{"formula": "Cu4Pt5Ni", "sg": "P4/mmm", "xc": "HSE06", "magnetic moment per atom [Bohr magnetons per atom]": 0.18}
{"formula": "C6H8S4", "sg": "P1", "case": "under an applied pressure of 4 GPa", "xc": "r2SCAN+D4", "CBM effective mass [m0]": 2.78}
{"formula": "ordered Mg0.8Zn0.2S0.2Se0.8", "sg": "P1", "case": "-2% strain applied along the [001] axis", "xc": "PBEsol", "directional harmonic mean hole mass ⟨1/m_h*⟩⁻¹ [m0]": 0.500, "total energy per atom referenced to zero strain [meV per atom]": 1.531, "longitudinal stress in uniaxial tension (+) or compression (−) [GPa]": -0.958}
{"formula": "ordered InP0.25As0.25Sb0.5", "sg": "Aem2", "case": "under an applied pressure of 1.5 GPa", "xc": "r2SCAN", "maximum distance from As to its first-shell neighbors [Å]": 2.641, "volume change [%]": -2.679}
{"formula": "CuK2C2O6", "sg": "Fdd2", "case": "under an applied pressure of 9 GPa", "xc": "GW (G0W0 from r2SCAN)", "computed band-gap energy [eV]": 4.72}
{"formula": "ordered CsPbI0.75Cl2.25", "sg": "Pm", "case": "+1% biaxial strain parallel to (100)", "xc": "HSE06", "CBM effective mass [m0]": 0.85}
{"formula": "CuCo2Ti3", "sg": "P4/mmm", "case": "applied [001]–[100] shear of +0.75%", "xc": "HSE06", "electronic DOS in a window of about ±0.2 eV centered on the Fermi energy [states/eV per atom]": 0.846, "total energy per atom referenced to zero strain [meV per atom]": 4.661, "τ_shear [GPa]": 0.367}
{"formula": "ordered Ag2CdSn0.5Ge0.5S4", "sg": "Pm", "case": "under an applied pressure of 3 GPa", "xc": "PBEsol", "directional harmonic mean hole mass ⟨1/m_h*⟩⁻¹ [m0]": 0.261}
{"formula": "NbMoCu3Al3", "sg": "Pmm2", "case": "-1.2% uniaxial strain along [001]", "xc": "OFR2", "electronic DOS in a window of about ±0.2 eV centered on the Fermi energy [states/eV per atom]": 0.570}
{"formula": "FeCr3Ta2", "sg": "R-3m", "xc": "r2SCAN", "electronic DOS in a window of about ±0.2 eV centered on the Fermi energy [states/eV per atom]": 0.724, "spin polarization near E_F [%]": 28.82, "maximum local spin moment [μB]": 2.372}
{"formula": "TiUCsTe5", "sg": "Pmma", "case": "+2.4% biaxial strain parallel to (001)", "xc": "HSE06", "electronic DOS in a window of about ±0.4 eV centered on the Fermi energy [states/eV per atom]": 0.268, "spin polarization near E_F [%]": 33.56, "maximum local spin moment [μB]": 2.107}
{"formula": "Sr2GeS3", "sg": "C2/c", "xc": "GLLB-SC", "CBM effective mass [m0]": 0.74}
{"formula": "Ni5Sn2", "sg": "P4/mmm", "xc": "PBEsol", "formation enthalpy [eV atom⁻¹]": -0.13}
{"formula": "Sn5In2", "sg": "R-3m", "xc": "PET-OMat-S (machine-learned potential)", "formation enthalpy [eV atom⁻¹]": 0.02}
{"formula": "PdSe2", "sg": "P21/c", "case": "-3% biaxial strain parallel to (010)", "xc": "r2SCAN+rVV10", "V/N [Å³/atom]": 20.9, "measured": "unstrained PdSe2 (Pbca): volume = 21.20 Å³/atom (diffraction)"}
{"formula": "BiSm2O2", "sg": "I4/mmm", "case": "fixed La2BiO2 cell", "xc": "PBEsol", "magnetic moment per atom [Bohr magnetons per atom]": 2.06}
{"formula": "Hf3TiCu6", "sg": "Amm2", "xc": "PET-OMat-S (machine-learned potential)", "V/N [Å³/atom]": 15.4}
{"formula": "BiIn2Se", "sg": "R-3m", "xc": "r2SCAN", "formation enthalpy [eV atom⁻¹]": -0.23}
{"formula": "VZrCN", "sg": "R3m", "xc": "r2SCAN", "remark": "doubtful", "unit-cell parameter c [Å]": 15.17}
{"formula": "Ag3VO4", "sg": "I-42m", "xc": "PBEsol", "formation enthalpy [eV atom⁻¹]": -1.01}
{"formula": "CoCu2Ni2", "sg": "I4mm", "xc": "PBEsol", "electronic DOS in a window of about ±0.2 eV centered on the Fermi energy [states/eV per atom]": 0.967, "spin polarization near E_F [%]": -48.96, "maximum local spin moment [μB]": 1.653}
{"formula": "K3NaAg2SbBi", "sg": "P1", "xc": "PET-OMat-S (machine-learned potential)", "G_H [GPa]": 7.06, "Hill-averaged Young's modulus [GPa]": 18.48, "highest Γ-point phonon frequency of the simulation cell [cm^-1]": 172.9, "ΔE relative to the Pm ordered structure (48% unlike pairs) [meV per atom]": 0.365, "Poisson's ratio (Voigt–Reuss–Hill average)": 0.309, "longitudinal sound speed in the polycrystalline material [km/s]": 2.478}
{"formula": "WAsS5", "sg": "C2/c", "xc": "MACE-MPA-0 (machine-learned potential)", "softest optical mode frequency at q = 0 (negative if unstable) [cm^-1]": -113.5}
{"formula": "CuGdF6", "sg": "R-3m", "xc": "MS-PBEl", "maximum local spin moment [μB]": 6.825}